DFT results

According to PBE, α-Li2IrO3 has an elastic stiffness coefficient c33 of 180 GPa, an elastic stiffness coefficient c44 of 45.7 GPa and an elastic stiffness coefficient c66 of 62.6 GPa. In the lab, Na2SO3 (P-3) shows a = 5.459, c = 6.179 Å (single crystal, X-ray diffraction). At the HSE06+D3 level, trigonal Na2SO3 (P-3) shows a lattice parameter along the a axis of 5.396 Å and a cell length c of 5.941 Å. As measured, FeTe2 (Pnnm) has a formation enthalpy of -17.3 kcal/mol (ε, 298 K). According to PBE, frohbergite (FeTe2) has an enthalpy of formation of -0.17 eV/atom. Measurements on SrHfO3 (Pnma) find a band gap of 6.1 eV (film, spectroscopic ellipsometry). At the an optimally tuned hybrid with spin-orbit coupling level, orthorhombic SrHfO3 (Pnma) (based on the r2SCAN crystal structure) shows a computed Eg of 6.59 eV. When CuInSe2 (I-42d) is measured, the longitudinal speed of sound is 3.77 km/s (diamond-like, literature experiment), the transverse speed of sound is 1.982 km/s (polycrystal, 295 K, ultrasonic pulse-echo) and the Debye temperature is 221.9 K (chalcopyrite). According to r2SCAN, chalcopyrite CuInSe2 (I-42d) has a longitudinal sound velocity of 4.04 km/s, a transverse sound velocity vt of 2.03 km/s and a ΘD of 230 K. According to r²SCAN+D4, Hf3Si2 (P4/mbm) has a cell volume per atom of 17.8 Å3/atom. When Bi12SiO20 (I23) is measured, the shear modulus is 33 GPa, the Young's modulus is 84 GPa, the Poisson's ratio is 0.28, the C11 is 129 GPa (sillenite) and the C12 is 29.7 GPa (cubic, single crystal, 298 K). At the HSE06+D3 level, sillenite Bi12SiO20 shows an isotropic shear modulus of 38.3 GPa, a Young's modulus (isotropic average) of 97.3 GPa, a polycrystalline Poisson's ratio ν of 0.271, an elastic stiffness coefficient c11 of 148 GPa, an elastic stiffness coefficient c12 of 32.3 GPa and an elastic stiffness coefficient c13 of 32.3 GPa. According to HSEsol, Cs2AgBiBr6 (Fm-3m) (remark: the highest polar mode's) has a frequency of the q = 0 transverse optical mode of 142 1/cm. At the RPBE level, cubic NbFeSb (F-43m) shows an elastic stiffness coefficient c33 of 296 GPa, an elastic stiffness coefficient c44 of 63.2 GPa and an elastic stiffness coefficient c66 of 63.2 GPa. At the B3LYP level, AuCu3-type UAl3 (remark: in its own antiferromagnetic order) shows a net magnetic moment μ of 0.00 μB/atom. Measurements on FeCO3 (R-3c) find a bulk modulus of 123.7 GPa (siderite, isotropic polycrystal average). According to LDA, siderite (FeCO3) (R-3c) has a bulk modulus B0 of 138 GPa. In the lab, K2Ti6O13 (C2/m) shows a volume of 12.73 Å³/atom (diffraction). At the PBE level, jeppeite (K2Ti6O13) (C2/m) shows a cell volume per atom of 13.0 Å3/atom. As measured, BaO (Fm-3m) has a smallest direct gap of 3.98 eV (NaCl type, single crystal, 2 K, direct gap at X point). At the HSEsol level, rocksalt BaO (Fm-3m) shows a computed direct gap Eg^dir of 3.08 eV. Experimentally, TaN (P6/mmm) has a volume of 11.31 Å³/atom (diffraction). According to OFR2, δ-TaN has a cell volume per atom of 10.6 Å3/atom. In the lab, CdF2 (Fm-3m) shows a smallest direct gap of 8.4 eV. According to HSE06, cubic CdF2 has a computed direct gap Eg^dir of 5.71 eV. Experiment gives ZrPd (Cm) a formation enthalpy of -122.6 kJ/mol (high-temperature mixing calorimetry at 1400 K). At the revTPSS level, CrB-type ZrPd shows an enthalpy of formation of -0.63 eV/atom. According to r2SCAN, cubic Nd2Zr2O7 (Fd-3m) (remark: the highest polar mode's) has a frequency of the q = 0 transverse optical mode of 497 1/cm. According to revPBE+D3, filled skutterudite PrRu4P12 has a cell volume per atom of 14.9 Å3/atom. At the revTPSS level, Ti2InC MAX phase shows an elastic stiffness coefficient c33 of 270 GPa, an elastic stiffness coefficient c44 of 97.6 GPa and an elastic stiffness coefficient c66 of 117 GPa. In experiments on CeVO4 (I41/amd), the bulk modulus is 125 GPa (zircon, powder, 300 K, high-pressure synchrotron XRD). At the r²SCANh level, zircon-type CeVO4 shows a bulk modulus B0 of 121 GPa. According to rev-vdW-DF2, Heusler Pd2HfAl (Fm-3m) has a cell volume per atom of 16.3 Å3/atom. At the r²SCAN+rVV10 level, orthorhombic Al2W3O12 shows an enthalpy of formation of -2.60 eV/atom. Experiment gives Li2In2GeS6 (Cc) a band gap of 3.45 eV. According to r²SCAN0, monoclinic Li2In2GeS6 (Cc) has a computed direct gap Eg^dir of 4.13 eV. Experiment gives CdSiP2 (I-42d) a = 5.678, c = 10.431 Å (chalcopyrite, 298 K). At the vdW-DF3-opt2 level, CdSiP2 (I-42d) shows a lattice parameter along the a axis of 5.681 Å and a cell length c of 10.533 Å.